Calculated properties

According to rev-vdW-DF2, HgSe (space group P-3m1) has a theoretical density of 7.92 g/cc, an energy above the convex hull of competing phases of 117 meV/atom and a density of states at the Fermi level of 0.05 per eV per atom. In the lab, HgSe (F-43m) shows a density of 8.25 g/cm³ (300 K).
According to r2SCAN+rVV10, cubic cadmium polonide (CdPo) (space group F-43m) has a theoretical density of 7.08 g/cc, an energy above the convex hull of competing phases of -185 meV/atom and a cohesive energy per atom of 2.19 eV per atom. Experiment gives CdPo (F-43m) a density of 7.2 g/cm³ (sphalerite).
At the HSE06 level, Li2Al4NbVN8 (space group P21) shows a calculated energy gap of 2.77 eV.
According to rev-vdW-DF2, rhombohedral Ge<sub>2</sub>Sb<sub>2</sub>Te<sub>3</sub> (space group R-3m) has a mean atomic volume of 28.5 A^3/atom.
According to r2SCAN, the (10-17) surface of K2InHf2O2N3 (space group R-3m) (remark: may be polar) has a surface energy σ of 1.19 J m-2.
According to r2SCAN, hexagonal Cu<sub>2</sub>Al<sub>3</sub> (space group P6<sub>3</sub>/mmc) has a theoretical density of 4.45 g/cc, an energy above the convex hull of competing phases of 121 meV/atom, a cohesive energy per atom of 3.81 eV per atom and a density of states at the Fermi level of 0.35 per eV per atom.
According to r2SCAN, Be3AgCu4 (space group P4/mmm, #123) has a shear modulus of 64 GPa and a Young's modulus of 167 GPa.
According to Boltzmann equation in r2SCAN, monoclinic ordered Ta<sub>0.5</sub>Nb<sub>0.5</sub>O<sub>2</sub> (space group C2/m) has a relative coherence contribution to the lattice thermal conductivity at 300 K (r2SCAN) of 2.00 %, an anisotropy factor κ<sub>lat</sub>(max)/κ<sub>lat</sub>(min) at T = 300 K from the BTE with the r2SCAN meta-GGA of 1.65, a lattice thermal conductivity along the least conductive direction at 300 K (BTE, r2SCAN) of 8.97 W/m·K, an average frequency-normalised phonon broadening at 300 K at the r2SCAN level of 1.1 % and an isotropic average of the lattice thermal conductivity tensor at 300 K (Boltzmann transport, r2SCAN meta-GGA) of 11.29 W/m·K.
At the strained cells' stresses (r2SCAN+rVV10) level, InGaTe5 (space group I-4) (temperature: 600, bands: hse06, carriers: electrons, doping: 19) shows a longitudinal modulus M passed to AMSET of 47 GPa.
At the r2SCAN level, the (001) surface of Ta2GeSi3 (space group P4mm) shows a surface energy σ of 1.52 J m-2.
According to r2SCAN, rhombohedral ZnAl<sub>4</sub>ON<sub>4</sub> (space group R3m) (temperature: 300, grain: 20) has a phonon thermal conductivity along the c axis at 300 K from r2SCAN Boltzmann transport calculations of 23.98 W/m·K.
According to r2SCAN+rVV10, rhombohedral Rb<sub>11</sub>Ag<sub>3</sub>O<sub>5</sub> (space group R-3m) has a variation of reflectance R with polarisation at 633 nm of 25 points.
At the r2SCAN level, cubic CsBa<sub>3</sub>Ca<sub>12</sub>Nb<sub>16</sub>O<sub>48</sub> (space group Fm-3) shows a shear modulus of 88 GPa and a Young's modulus of 227 GPa.
At the r2SCAN level, hexagonal Mn<sub>2</sub>SbTe (space group P-6m2) (remark: the magnetic order is undecided) shows a largest local moment of 4.21 μB, a magnetic polarization J of 0.00 T, an absolute value of the spin polarization at E<sub>F</sub> of 0.00 % and a lowest energy among non-FM spin configurations, referenced to FM of -2 meV per magnetic atom.
At the r2SCAN level, a (0001)-oriented surface of rhombohedral Fe<sub>3</sub>O<sub>2</sub>(O<sub>2</sub>)<sub>3</sub> (space group R-3m) shows a surface energy σ of 0.55 J m-2.
According to HSE06, rhombohedral Tl<sub>3</sub>AsS<sub>3</sub> (space group R3m) has a calculated energy gap of 1.50 eV.
According to isotropic Eliashberg theory in r2SCAN, YSc7O7 (space group F-43m) (spin-orbit: if heavy) has a superconducting critical temperature T<sub>c</sub> from the isotropic Eliashberg equations of 13.7 K.
At the HSE06 level, GaSe (space group Fd-3m) shows a calculated energy gap of 3.30 eV. When GaSe (layered) is measured, the band gap is 2.05 eV (300 K, direct).
At the PBEsol level, In3O2 (space group I4/mmm) shows a formation enthalpy of -0.84 eV per atom.
According to r2SCAN, ZnO (space group F-43m) has a mean atomic volume of 11.8 A^3/atom. When ZnO (P63mc) is measured, the volume is 11.90 Å³/atom (298 K, diffraction).
At the r2SCAN+rVV10 level, monoclinic Ag<sub>2</sub>SiTe<sub>3</sub> (space group Cc) shows a magnetization M of 0.00 μB per atom.
According to r2SCAN+rVV10, orthorhombic Ni<sub>2</sub>RhIr<sub>2</sub> (space group Cmcm) has a width of the energy window where the principal components of Re ε differ in sign of 0.00 eV, a CIE 1976 a,b chroma of 2, a CIE L* of 90, a red–green coordinate a* of 0.00, a CIE b* of 2 and a lowest principal plasma energy of 3.08 eV.
At the HSE06 level, hexagonal disilicon tritelluride (Si<sub>2</sub>Te<sub>3</sub>) (space group P6<sub>1</sub>22) shows a mean atomic volume of 38.4 A^3/atom.
At the r2SCAN+rVV10 level, a (100)-oriented surface of monoclinic KMg<sub>2</sub>BiSe (space group P2/m) shows a surface energy σ of 0.46 J m-2.
According to r2SCAN+rVV10, SmInN2 (space group R-3m) has a formation enthalpy of -0.90 eV per atom.
According to r2SCAN+rVV10, monoclinic La<sub>2</sub>RuN<sub>3</sub> (space group C2/c) has a bulk modulus of 158 GPa.
According to r2SCAN+rVV10, tetragonal MgBi<sub>2</sub> (space group I4<sub>1</sub>22) has a theoretical density of 7.44 g/cc and a cohesive energy per atom of 2.41 eV per atom.
According to r2SCAN+U, orthorhombic barium cuprate (BaCuO<sub>2</sub>) (space group Cmcm) has a calculated minimum direct energy gap of 1.64 eV and a bandgap calculated with spin–orbit coupling (SOC) of 1.60 eV.
At the phonons alone in r2SCAN, at 300 K level, trigonal MgZr<sub>2</sub>N<sub>3</sub> (space group P-3m1) (spin-orbit: if heavy) shows an intrinsic (phonon-limited) resistivity ρ<sub>e</sub>-ph at T = 300 K (r²SCAN plus SOC correction, if any) of 64.67 micro-ohm cm and an electron mean free path λ at 300 K (r2SCAN, with any SOC correction) of 2.9 nm.
According to r2SCAN+rVV10, rhombohedral ScInSe<sub>2</sub> (space group R-3m) has a formation enthalpy of -1.36 eV per atom.
At the a learned potential, Reuss's bound at 300 K, on a structure that the potential relaxed and DFT didn't level, hexagonal CaOs<sub>6</sub>Si<sub>4</sub> (space group P-6m2) shows a K<sub>R</sub> (300 K, MLIP) of 230.1 GPa.
According to r2SCAN, trigonal CoNiPt (space group P3<sub>1</sub>12) has a shear modulus of 91 GPa and a Young's modulus of 240 GPa.